Relaxed structures from a DFT study of Co on Zr's site in ZrO2 (P42/nmc)

They can include metastable forms and reference structures, such as a clean host or a free molecule. Learned potentials proposed many of the starting structures, and made any amorphous part.

A periodic cell (CoO96Zr47, charge +5, atomic moments summing to 3.6 μB), relaxed in r2SCAN:
144
Lattice="0 -7.2017 10.4544 7.2017 -10.8025 0 7.2017 10.8025 0" pbc="T T T"
O 8.091 -6.201 0.209
O 4.473 -2.745 0.229
O 8.014 -2.641 0.244
O 8.049 0.884 0.245
O 8.045 7.951 0.179
O 4.486 -6.341 0.283
O 11.74 -2.691 0.296
O 11.779 0.89 0.29
O 8.093 4.446 0.271
O 4.414 4.518 0.255
O 0.853 0.907 0.377
O 4.316 0.924 0.5
Zr 0.713 -1.059 1.097
Zr 8.101 -7.965 1.209
Zr 4.467 -4.544 1.257
Zr 11.731 -4.486 1.309
Zr 8.027 -4.426 1.329
Zr 4.562 -0.965 1.251
Zr 8.087 -0.888 1.328
Zr 11.685 -0.905 1.317
Zr 8.053 2.658 1.341
Zr 11.74 2.666 1.349
Zr 4.43 2.797 1.348
Zr 8.117 6.206 1.32
O 9.829 -7.815 2.31
O 2.337 -0.273 2.323
O 6.453 -8.375 2.421
O 2.717 -4.568 2.43
O 9.888 -4.468 2.361
O 6.176 -4.28 2.36
O 9.882 -0.891 2.357
O 6.271 -0.771 2.385
O 13.543 -0.717 2.39
O 6.216 2.578 2.405
O 9.886 2.725 2.363
O 6.365 6.433 2.373
O 7.979 -6.152 2.826
O 1.02 -2.527 2.802
O 4.315 -2.419 2.845
O 4.591 -6.434 2.91
O 8.065 -2.642 2.881
O 11.739 -2.615 2.9
O 8.111 0.924 2.866
O 11.622 0.92 2.9
O 8.051 4.446 2.901
O 4.551 4.597 2.874
O 9.006 -10.172 3.114
O 4.281 0.897 3.35
Zr 9.872 -6.166 3.831
Zr 2.714 -6.413 3.901
Zr 6.238 -2.702 3.935
Zr 13.553 -2.701 3.927
Zr 9.897 -2.645 3.888
Zr 9.85 0.889 3.948
Zr 6.133 -9.921 3.96
Zr 6.331 -6.354 4.024
Zr 2.684 -2.886 4.011
Zr 6.352 0.9 3.951
Zr 6.287 4.477 3.997
Co 2.994 0.876 4.601
O 9.972 -8.185 4.719
O 2.899 -0.914 4.899
O 6.475 -11.671 4.994
O 6.452 -8.178 5.042
O 2.682 -4.661 5.019
O 6.348 -4.54 4.966
O 13.522 -4.499 4.98
O 9.862 -4.385 4.969
O 6.078 -0.864 5.003
O 9.892 -0.89 5.01
O 6.114 2.663 5.038
O 9.897 2.65 5.039
O 4.581 -9.922 5.474
O 8.487 -9.928 5.524
O 4.568 -6.389 5.55
O 8.231 -6.326 5.462
O 11.584 -6.255 5.494
O 4.467 -2.85 5.472
O 1.002 -2.745 5.468
O 11.796 -2.659 5.481
O 7.967 -2.644 5.482
O 8.012 0.888 5.464
O 8.012 4.42 5.54
O 4.229 0.913 5.858
Zr 8.109 -4.472 6.507
Zr 11.701 -4.44 6.538
Zr 8.088 -11.764 6.568
Zr 4.485 -8.148 6.629
Zr 8.077 -8.084 6.581
Zr 0.909 -4.568 6.584
Zr 4.487 -4.612 6.607
Zr 4.523 -1.093 6.588
Zr 8.109 -0.902 6.574
Zr 11.692 -0.917 6.58
Zr 8.133 2.666 6.612
Zr 11.801 -7.948 6.668
O 9.913 -8.082 7.514
O 9.902 -11.762 7.577
O 6.3 -11.702 7.604
O 6.299 -8.111 7.639
O 6.311 -4.558 7.601
O 2.704 -4.504 7.611
O 9.91 -4.522 7.587
O 13.488 -4.541 7.607
O 6.317 -0.926 7.625
O 9.895 -0.905 7.606
O 2.701 -8.125 7.672
O 6.354 2.724 7.658
O 8.078 -13.512 8.073
O 4.49 -9.924 8.095
O 8.089 -9.91 8.08
O 8.101 -6.336 8.089
O 11.722 -6.331 8.14
O 4.516 -2.716 8.094
O 8.111 -2.744 8.101
O 11.69 -2.699 8.098
O 8.104 0.877 8.079
O 0.927 -6.288 8.18
O 4.481 -6.324 8.224
O 4.513 0.903 8.173
Zr 6.299 -13.482 9.136
Zr 9.898 -9.891 9.133
Zr 9.898 -6.307 9.139
Zr 6.3 0.799 9.143
Zr 2.695 -9.968 9.161
Zr 6.298 -9.908 9.158
Zr 6.343 -6.278 9.159
Zr 13.525 -6.263 9.208
Zr 9.902 -2.775 9.174
Zr 6.312 -2.746 9.155
Zr 2.685 -2.647 9.152
Zr 2.687 -6.319 9.276
O 6.319 -15.249 10.235
O 6.265 -11.708 10.211
O 9.883 -11.641 10.198
O 13.524 -8.153 10.196
O 6.146 -8.08 10.238
O 9.917 -8.099 10.195
O 9.916 -4.555 10.224
O 2.616 -4.474 10.192
O 6.232 -4.514 10.239
O 6.245 -0.983 10.229
O 9.901 -0.958 10.223
O 2.633 -8.189 10.329

A periodic cell (CoO40Zr19, charge +5, atomic moments summing to 3.6 μB), relaxed in r2SCAN with forces of up to 0.34 eV/Å left:
60
Lattice="3.6008 7.2017 -5.2272 3.6008 7.2017 5.2272 7.2017 -3.6008 -5.2272" pbc="T T T"
O 9.931 2.744 -8.078
O 8.006 4.418 -7.66
Zr 6.185 4.386 -6.577
Zr 9.83 4.421 -6.506
O 9.89 2.554 -5.451
O 6.276 6.151 -5.464
O 9.651 6.388 -5.46
O 6.213 2.658 -5.398
O 13.365 10.027 -5.42
O 8.061 0.835 -5.081
O 8.116 4.353 -5.078
O 11.77 8.05 -5.084
O 11.171 4.548 -4.817
O 7.849 8.075 -4.696
Zr 8.204 10.054 -4.074
Zr 8.102 -0.988 -3.983
Zr 8.185 2.607 -3.986
Zr 8.096 6.1 -3.986
Zr 4.554 6.321 -3.9
Zr 11.668 6.318 -3.895
Zr 11.697 9.879 -3.921
Zr 4.63 2.738 -3.841
O 2.738 2.704 -3.047
O 6.507 9.275 -3.049
O 6.333 -1.025 -2.791
O 6.424 2.639 -2.775
O 9.887 2.679 -2.768
O 6.381 6.513 -2.769
O 9.812 6.485 -2.792
O 9.819 9.708 -2.813
O 8.256 0.677 -2.51
O 4.62 4.483 -2.501
O 8.125 4.518 -2.466
O 11.791 8.127 -2.472
O 7.997 11.576 -2.49
O 4.477 8.099 -2.372
O 4.553 0.865 -2.323
Co 6.14 8.149 -1.644
Zr 6.472 0.784 -1.419
Zr 6.372 4.324 -1.357
Zr 2.792 4.49 -1.432
Zr 2.692 0.834 -1.295
Zr 9.896 4.573 -1.332
Zr 10.109 8.063 -1.281
Zr 6.297 11.85 -1.247
O 7.922 8.012 -1.108
O 5.924 9.631 -0.643
O 5.753 7.032 -0.398
O 2.803 2.761 -0.332
O 6.258 2.545 -0.234
O 9.908 6.249 -0.125
O 4.758 4.636 0.109
O 0.996 0.848 0.212
O 7.806 4.611 0.195
O 7.907 11.638 0.173
O 7.956 8.042 0.334
Zr 4.421 6.333 1.331
Zr 8.142 6.188 1.477
O 6.241 6.306 2.33
O 4.483 8.203 2.887

A periodic cell (CoO96Zr47, charge +5, atomic moments summing to 3.6 μB), relaxed in r2SCAN with forces of up to 0.11 eV/Å left:
144
Lattice="0 -7.2017 10.4544 7.2017 -10.8025 0 7.2017 10.8025 0" pbc="T T T"
O 4.532 -6.335 0.234
O 8.137 -6.276 0.202
O 4.508 -2.811 0.202
O 11.739 -2.668 0.172
O 0.965 0.887 0.244
O 8.062 0.903 0.205
O 11.729 0.921 0.206
O 4.525 4.636 0.152
O 8.135 8.121 0.243
O 8.006 -2.634 0.251
O 8.034 4.458 0.252
O 4.337 0.917 0.599
Zr 8.057 -8.089 1.235
Zr 8.104 -4.461 1.195
Zr 4.509 -1.065 1.248
Zr 4.6 2.884 1.177
Zr 4.54 -4.578 1.315
Zr 11.701 -4.404 1.252
Zr 0.914 -0.897 1.304
Zr 8.074 -0.87 1.303
Zr 11.727 -0.877 1.254
Zr 8.114 2.68 1.304
Zr 11.698 2.679 1.296
Zr 8.08 6.294 1.252
O 2.876 2.146 2.202
O 6.282 -8.11 2.317
O 6.372 -4.585 2.328
O 9.885 -4.494 2.33
O 9.911 -0.942 2.274
O 13.518 -0.854 2.342
O 6.276 6.26 2.333
O 2.691 -4.479 2.369
O 2.782 -0.655 2.445
O 6.218 -0.692 2.401
O 6.261 2.521 2.381
O 9.915 2.735 2.351
O 8.21 -6.503 2.797
O 0.918 -2.658 2.809
O 4.519 -2.708 2.787
O 11.716 -2.693 2.809
O 8.206 0.892 2.83
O 11.69 0.889 2.819
O 4.438 4.374 2.791
O 8.064 -9.828 2.873
O 4.505 -6.276 2.895
O 8.038 -2.608 2.853
O 8.064 4.437 2.864
Co 2.535 0.98 3.557
Zr 6.254 -9.924 3.946
Zr 2.692 -6.366 3.914
Zr 6.347 -6.296 3.872
Zr 9.9 -6.181 3.911
Zr 2.694 -2.878 3.853
Zr 6.295 -2.663 3.933
Zr 9.889 -2.651 3.855
Zr 13.497 -2.712 3.863
Zr 9.974 0.899 3.907
Zr 6.289 4.485 3.908
Zr 6.527 0.905 3.962
O 4.325 0.871 4.058
O 9.552 -8.333 4.593
O 2.16 -0.217 4.775
O 6.253 -8.061 4.929
O 2.694 -4.57 4.946
O 6.217 -4.457 4.934
O 13.495 -4.508 4.942
O 9.866 -4.444 4.932
O 9.892 -0.885 4.944
O 6.259 -11.784 4.951
O 6.264 -0.895 5.045
O 6.232 2.703 5.013
O 9.905 2.669 4.985
O 4.529 -9.915 5.447
O 8.138 -6.274 5.409
O 11.561 -6.331 5.432
O 1.058 -2.668 5.419
O 11.664 -2.713 5.437
O 4.277 -2.594 5.409
O 8.085 -2.684 5.461
O 4.377 0.894 5.487
O 8.072 0.911 5.454
O 8.078 4.489 5.471
O 7.721 -9.914 5.611
O 4.473 -6.299 5.562
Zr 4.532 -8.123 6.535
Zr 8.085 -8.07 6.479
Zr 0.938 -4.495 6.514
Zr 4.507 -4.493 6.533
Zr 8.145 -4.471 6.518
Zr 11.733 -4.472 6.505
Zr 8.169 -0.91 6.535
Zr 11.721 -0.927 6.5
Zr 8.037 -11.735 6.566
Zr 11.86 -8.01 6.611
Zr 4.645 -0.98 6.645
Zr 8.197 2.73 6.558
O 9.929 -11.685 7.423
O 9.938 -8.138 7.372
O 13.523 -4.514 7.549
O 6.268 -11.689 7.603
O 2.745 -8.046 7.61
O 6.321 -8.044 7.578
O 6.342 -4.5 7.55
O 9.946 -4.542 7.555
O 2.715 -4.421 7.562
O 6.404 -0.932 7.649
O 9.947 -0.913 7.572
O 6.407 2.733 7.635
O 8.086 -13.46 8.047
O 8.162 -6.319 8.03
O 4.555 -2.655 8.039
O 4.594 0.909 7.982
O 4.515 -9.865 8.063
O 8.112 -9.896 8.109
O 11.759 -6.36 8.061
O 0.964 -6.247 8.088
O 8.162 -2.735 8.078
O 11.722 -2.737 8.062
O 8.166 0.903 8.067
O 4.524 -6.212 8.25
Zr 9.949 -9.858 9.022
Zr 6.313 -13.505 9.128
Zr 2.743 -9.937 9.139
Zr 6.305 -9.906 9.127
Zr 6.41 -6.299 9.073
Zr 9.951 -6.269 9.111
Zr 13.575 -6.296 9.134
Zr 2.699 -2.672 9.085
Zr 6.365 -2.672 9.135
Zr 9.945 -2.717 9.128
Zr 6.39 0.93 9.15
Zr 2.714 -6.3 9.206
O 9.867 -11.626 10.1
O 9.908 -8.088 10.083
O 6.405 -15.305 10.185
O 6.326 -11.714 10.178
O 2.765 -8.149 10.233
O 6.144 -8.051 10.201
O 13.562 -8.081 10.212
O 6.2 -4.52 10.187
O 9.883 -4.51 10.192
O 2.752 -4.424 10.181
O 9.866 -0.951 10.197
O 6.378 -0.863 10.193

A periodic cell (CoO40Zr19, charge +5, atomic moments summing to 3.6 μB), relaxed in r2SCAN with forces of up to 0.40 eV/Å left:
60
Lattice="3.6008 7.2017 -5.2272 3.6008 7.2017 5.2272 7.2017 -3.6008 -5.2272" pbc="T T T"
O 10 2.846 -8.038
O 10.032 5.965 -8.026
O 8.023 4.416 -7.655
Zr 9.686 4.452 -6.47
O 6.221 2.736 -5.486
O 6.217 6.226 -5.547
O 9.933 2.662 -5.382
O 9.915 6.241 -5.357
O 13.43 9.935 -5.449
O 8.041 0.955 -5.089
O 8.079 4.484 -5.043
O 11.879 7.947 -5.04
O 7.979 8.051 -5.015
O 4.946 0.853 -4.381
Zr 8.046 -0.822 -4.068
Zr 4.476 6.266 -4.078
Zr 8.018 2.704 -3.957
Zr 4.49 2.808 -3.975
Zr 8.092 9.831 -3.971
Zr 8.019 6.302 -3.931
Zr 11.735 9.859 -3.938
Zr 11.605 6.309 -3.792
O 6.152 9.493 -2.954
O 2.73 2.584 -2.917
O 6.178 6.72 -2.905
O 9.903 9.842 -2.897
O 6.275 2.647 -2.784
O 9.765 2.653 -2.767
O 9.839 6.387 -2.794
O 8.078 0.766 -2.478
O 4.56 4.521 -2.543
O 7.998 4.588 -2.462
O 7.935 11.57 -2.537
O 11.791 8.111 -2.44
O 8.144 8.22 -2.364
O 4.51 0.592 -2.228
Co 6.501 8.211 -1.629
Zr 2.824 4.573 -1.367
Zr 9.77 11.665 -1.444
Zr 6.381 0.727 -1.303
Zr 2.613 0.931 -1.278
Zr 6.297 4.218 -1.332
Zr 9.8 4.525 -1.334
Zr 10.014 8.13 -1.318
Zr 6.216 11.721 -1.32
O 4.705 8.09 -1.132
O 6.901 6.992 -0.487
O 6.712 9.629 -0.524
O 2.739 2.802 -0.281
O 6.339 2.493 -0.222
O 9.868 6.278 -0.232
O 4.715 4.564 0.095
O 7.96 11.707 0.075
O 0.916 0.917 0.229
O 7.931 4.47 0.15
O 4.65 8.051 0.307
Zr 8.159 6.118 1.391
Zr 4.33 6.177 1.405
O 6.218 6.147 2.195
O 4.403 8.065 2.797

A periodic cell (CoO96Zr47, charge +5, atomic moments summing to 3.6 μB), relaxed in r2SCAN with forces of up to 0.10 eV/Å left:
144
Lattice="0 -7.2017 10.4544 7.2017 -10.8025 0 7.2017 10.8025 0" pbc="T T T"
O 8.068 -6.226 0.176
O 4.466 -2.684 0.243
O 8.089 -2.68 0.188
O 11.723 -2.698 0.23
O 8.094 0.905 0.23
O 11.746 0.885 0.24
O 4.472 4.504 0.204
O 8.094 4.467 0.231
O 8.102 8.035 0.21
O 4.534 -6.318 0.26
O 4.447 0.901 0.286
O 0.878 0.896 0.374
Zr 8.06 -8.001 1.176
Zr 11.704 -4.513 1.224
Zr 0.9 -0.986 1.226
Zr 4.519 -4.501 1.251
Zr 8.085 -4.451 1.274
Zr 4.472 -0.892 1.33
Zr 8.074 -0.891 1.273
Zr 11.726 -0.901 1.291
Zr 4.52 2.716 1.297
Zr 8.102 2.68 1.289
Zr 11.723 2.676 1.301
Zr 8.077 6.237 1.309
O 9.778 -8.461 2.302
O 6.282 -4.481 2.349
O 9.919 -4.487 2.317
O 9.887 -0.934 2.297
O 6.33 2.723 2.339
O 9.891 2.717 2.344
O 6.258 6.255 2.341
O 6.396 -8.337 2.39
O 2.736 -4.509 2.381
O 6.283 -0.85 2.359
O 13.604 -0.684 2.403
O 2.603 -0.532 2.418
O 8.118 -6.341 2.794
O 0.915 -2.697 2.786
O 8.081 -2.699 2.826
O 4.444 -2.603 2.827
O 11.771 -2.595 2.843
O 8.101 0.892 2.848
O 11.61 0.888 2.842
O 4.436 4.388 2.813
O 4.571 -6.423 2.869
O 4.561 1.028 2.935
O 8.111 4.535 2.871
Co 2.909 1.061 3.634
Zr 2.73 -6.405 3.887
Zr 6.336 -6.341 3.925
Zr 9.898 -6.224 3.889
Zr 2.695 -2.93 3.873
Zr 6.295 -2.725 3.872
Zr 9.916 -2.665 3.852
Zr 13.534 -2.66 3.902
Zr 9.851 0.884 3.911
Zr 6.296 4.515 3.889
Zr 6.089 -9.906 3.966
Zr 6.39 0.881 3.969
O 8.306 -9.866 4.097
O 10.311 -8.3 4.713
O 3.266 -0.177 4.8
O 6.332 -4.541 4.944
O 9.862 -4.452 4.91
O 13.618 -4.425 4.938
O 6.354 -11.712 5.042
O 6.349 -8.111 5.038
O 2.652 -4.627 4.957
O 6.222 -0.949 4.966
O 9.887 -0.896 4.955
O 6.222 2.712 4.95
O 9.886 2.656 4.991
O 8.255 -6.373 5.442
O 11.674 -6.204 5.42
O 4.345 -2.754 5.418
O 8.058 -2.692 5.448
O 11.697 -2.689 5.447
O 1.153 -2.595 5.416
O 4.521 -9.912 5.455
O 8.229 -9.903 5.524
O 4.502 -6.336 5.481
O 8.042 0.886 5.463
O 8.026 4.459 5.506
O 4.843 0.894 6.005
Zr 11.724 -7.935 6.534
Zr 4.464 -4.56 6.546
Zr 0.881 -4.526 6.511
Zr 8.085 -4.481 6.498
Zr 11.682 -4.438 6.539
Zr 8.088 -0.926 6.521
Zr 11.636 -0.923 6.535
Zr 7.961 -11.797 6.649
Zr 4.421 -8.098 6.562
Zr 7.97 -8.015 6.643
Zr 4.566 -1.066 6.589
Zr 8.067 2.692 6.561
O 9.876 -11.722 7.433
O 9.879 -8.147 7.456
O 9.88 -4.579 7.546
O 6.196 -11.741 7.645
O 2.656 -8.084 7.612
O 6.206 -8.083 7.647
O 6.283 -4.551 7.555
O 13.476 -4.493 7.562
O 2.673 -4.445 7.566
O 6.343 -0.966 7.623
O 9.861 -0.927 7.581
O 6.298 2.709 7.624
O 8.04 -13.469 8.047
O 8.004 -9.917 8.005
O 4.446 -9.91 8.07
O 8.057 -6.372 8.088
O 0.888 -6.254 8.142
O 4.434 -6.275 8.115
O 11.698 -6.336 8.08
O 8.099 -2.787 8.068
O 4.511 -2.703 8.064
O 11.644 -2.737 8.078
O 8.1 0.894 8.069
O 4.496 0.827 8.203
Zr 6.236 -13.488 9.146
Zr 2.674 -9.933 9.149
Zr 9.797 -9.879 9.085
Zr 9.883 -6.288 9.122
Zr 2.679 -2.69 9.089
Zr 6.305 -2.721 9.148
Zr 9.866 -2.726 9.148
Zr 6.212 -9.878 9.163
Zr 2.664 -6.3 9.204
Zr 6.242 -6.298 9.161
Zr 13.488 -6.318 9.168
Zr 6.357 0.878 9.16
O 9.888 -11.676 10.106
O 9.908 -8.103 10.124
O 6.318 -15.29 10.2
O 6.253 -11.674 10.205
O 2.656 -8.133 10.236
O 6.248 -8.095 10.227
O 13.549 -8.137 10.225
O 2.643 -4.455 10.189
O 6.24 -4.512 10.205
O 9.944 -4.523 10.19
O 6.312 -0.931 10.206
O 9.912 -0.938 10.201

A periodic cell (CoO96Zr47, charge +4, atomic moments summing to 2.7 μB), relaxed in r2SCAN:
144
Lattice="0 -7.2017 10.4544 7.2017 -10.8025 0 7.2017 10.8025 0" pbc="T T T"
O 8.083 -6.17 0.179
O 8.063 -2.64 0.239
O 8.051 0.935 0.244
O 4.476 4.594 0.197
O 4.512 -6.307 0.284
O 4.458 -2.694 0.261
O 11.728 -2.646 0.255
O 11.768 0.931 0.266
O 8.074 4.484 0.276
O 8.093 8.061 0.25
O 0.903 0.937 0.406
O 4.43 0.939 0.397
Zr 8.029 -7.936 1.17
Zr 4.541 2.844 1.205
Zr 4.511 -4.48 1.3
Zr 8.07 -4.405 1.294
Zr 11.715 -4.428 1.273
Zr 0.878 -0.951 1.257
Zr 4.486 -0.904 1.321
Zr 8.064 -0.859 1.297
Zr 11.735 -0.86 1.303
Zr 8.079 2.704 1.329
Zr 11.702 2.71 1.328
Zr 8.069 6.283 1.328
O 2.663 -1.326 2.225
O 9.876 -8.239 2.341
O 9.889 -0.876 2.318
O 6.42 -8.325 2.398
O 2.698 -4.599 2.382
O 6.31 -4.538 2.358
O 9.902 -4.449 2.375
O 6.266 -0.825 2.38
O 13.55 -0.722 2.39
O 6.204 2.559 2.376
O 9.882 2.703 2.351
O 6.255 6.236 2.361
O 8.122 -6.327 2.79
O 4.452 4.455 2.813
O 4.564 -6.44 2.914
O 0.826 -2.821 2.888
O 4.526 -2.797 2.894
O 8.072 -2.653 2.869
O 11.738 -2.614 2.869
O 8.075 0.911 2.873
O 11.644 0.922 2.888
O 8.04 4.411 2.912
O 8.76 -10.442 3.093
O 4.234 0.537 3.14
O 9.896 -8.283 3.769
Zr 2.702 -6.335 3.912
Zr 6.356 -6.324 3.926
Zr 9.891 -6.026 3.892
Zr 2.675 -2.817 3.88
Zr 9.9 -2.564 3.874
Zr 6.285 0.905 3.924
Zr 9.845 0.931 3.908
Zr 6.246 4.485 3.924
Zr 6.173 -9.896 3.953
Zr 6.283 -2.703 3.972
Zr 13.502 -2.706 3.982
Co 2.817 0.711 4.262
O 2.808 -0.978 4.933
O 6.459 -11.645 4.993
O 6.425 -8.117 5.024
O 2.689 -4.582 5.003
O 6.432 -4.558 4.961
O 13.401 -4.539 4.974
O 9.884 -4.317 4.982
O 6.121 -0.837 4.997
O 9.899 -0.838 4.986
O 6.143 2.683 5.013
O 9.898 2.686 4.996
O 4.591 -9.883 5.465
O 8.491 -9.807 5.488
O 8.345 -6.355 5.452
O 4.554 -6.317 5.519
O 11.46 -6.33 5.466
O 4.523 -2.77 5.501
O 0.93 -2.724 5.486
O 8.008 -2.621 5.5
O 11.768 -2.63 5.501
O 8.01 0.923 5.46
O 8.024 4.48 5.525
O 4.107 1.019 5.569
Zr 8.101 -11.7 6.523
Zr 8.099 -4.461 6.529
Zr 11.697 -4.462 6.54
Zr 4.498 -0.944 6.543
Zr 4.466 -8.087 6.568
Zr 8.014 -8.066 6.619
Zr 11.796 -8.028 6.649
Zr 0.908 -4.515 6.577
Zr 4.476 -4.53 6.581
Zr 8.102 -0.861 6.567
Zr 11.688 -0.875 6.582
Zr 8.127 2.703 6.558
O 9.898 -8.038 7.46
O 6.303 -11.681 7.587
O 9.893 -11.662 7.574
O 2.692 -8.064 7.591
O 6.243 -8.063 7.641
O 6.297 -4.474 7.584
O 9.902 -4.535 7.583
O 13.488 -4.464 7.588
O 2.699 -4.445 7.629
O 6.31 -0.885 7.602
O 9.892 -0.882 7.594
O 6.363 2.753 7.653
O 8.093 -13.448 8.069
O 4.476 -9.894 8.097
O 8.065 -9.844 8.075
O 8.058 -6.3 8.089
O 11.737 -6.301 8.107
O 8.12 -2.714 8.103
O 11.677 -2.685 8.098
O 4.497 -2.628 8.079
O 8.111 0.914 8.094
O 4.533 0.957 8.092
O 4.471 -6.254 8.18
O 0.914 -6.224 8.185
Zr 6.293 -13.435 9.113
Zr 9.903 -9.847 9.098
Zr 9.891 -6.262 9.104
Zr 6.308 -2.66 9.116
Zr 2.689 -2.604 9.12
Zr 2.694 -9.908 9.175
Zr 6.27 -9.859 9.161
Zr 2.691 -6.253 9.235
Zr 6.289 -6.273 9.175
Zr 13.514 -6.278 9.199
Zr 9.901 -2.699 9.183
Zr 6.323 0.906 9.159
O 9.903 -8.055 10.135
O 6.362 -15.235 10.215
O 6.251 -11.653 10.199
O 9.902 -11.611 10.184
O 2.656 -8.08 10.175
O 6.236 -8.068 10.227
O 13.544 -8.096 10.226
O 6.213 -4.455 10.211
O 9.915 -4.508 10.219
O 6.304 -0.885 10.21
O 9.896 -0.913 10.216
O 2.666 -4.406 10.279

A periodic cell (CoO40Zr19, charge +4, atomic moments summing to 2.7 μB), relaxed in r2SCAN with forces of up to 0.57 eV/Å left:
60
Lattice="3.6008 7.2017 -5.2272 3.6008 7.2017 5.2272 7.2017 -3.6008 -5.2272" pbc="T T T"
O 9.965 2.791 -8.038
O 8.035 4.408 -7.671
Zr 9.801 4.438 -6.587
Zr 6.261 4.481 -6.574
O 6.326 2.754 -5.461
O 6.311 6.252 -5.504
O 10.039 2.735 -5.355
O 13.402 10.024 -5.401
O 10.158 6.104 -5.344
O 4.365 4.493 -5.055
O 8.154 4.48 -5.081
O 8.134 0.905 -5.01
O 11.846 8.067 -4.955
O 8.263 8.001 -4.82
Zr 8.235 9.943 -4.11
Zr 4.524 2.675 -3.959
Zr 8.081 2.704 -3.96
Zr 4.531 6.261 -3.961
Zr 11.685 9.974 -3.959
Zr 8.025 -0.913 -3.909
Zr 8.04 6.194 -3.904
Zr 11.609 6.407 -3.761
O 6.379 9.735 -3.151
O 9.874 9.73 -2.861
O 6.267 -1.036 -2.754
O 6.32 2.694 -2.85
O 6.269 6.163 -2.838
O 9.8 2.557 -2.74
O 9.803 6.45 -2.721
O 4.454 4.392 -2.467
O 8.151 4.453 -2.472
O 8.064 11.625 -2.452
O 8.077 0.713 -2.359
O 11.799 8.045 -2.37
O 4.607 8.282 -2.268
O 4.542 0.791 -2.228
O 7.925 8.05 -2.085
Co 6.322 8.505 -1.816
Zr 6.308 4.335 -1.476
Zr 2.652 0.894 -1.379
Zr 2.773 4.577 -1.317
Zr 9.846 4.564 -1.283
Zr 6.222 11.808 -1.266
Zr 6.338 0.721 -1.216
Zr 9.966 8.098 -1.191
O 6.42 9.771 -0.625
O 2.942 2.74 -0.438
O 6.051 7.298 -0.422
O 6.395 2.598 -0.273
O 9.997 6.243 -0.137
O 4.798 4.614 0.132
O 7.847 4.676 0.145
O 1.021 0.891 0.242
O 5.019 7.799 0.274
O 8.385 8.055 0.383
Zr 8.146 6.333 1.401
Zr 4.369 6.116 1.511
O 6.291 9.661 2.145
O 6.267 6.297 2.3
O 4.362 8.079 2.773
